Simulation summary

PBEsol gives Ge2Si (#119) (+2% biaxial (001) strain at constant perpendicular cell length) (remark: without LO-TO splitting) a maximum zone-center phonon frequency (no LO-TO splitting) of 384 1/cm. PBEsol gives rutile-type silica (shear strain of +1.5% between the [110] and [001] directions) (remark: doubtful: differences from other cells or methods may come from unequal k-meshes, smearings or other settings; without LO-TO splitting) a maximum zone-center phonon frequency (no LO-TO splitting) of 926 1/cm. Experiment gives unstrained SiO2 (P42/mnm) a highest zone-centre phonon of 966.2 cm⁻¹ (Raman). PET-OMat-S (machine-learned potential) predicts that GaIn3Sb4 (#8) (remark: without LO-TO splitting) has a maximum zone-center phonon frequency (no LO-TO splitting) of 187 1/cm. SevenNet-l3i5 (machine-learned potential) predicts that CrW3B8 (#156) (remark: without LO-TO splitting) has a maximum zone-center phonon frequency (no LO-TO splitting) of 784 1/cm.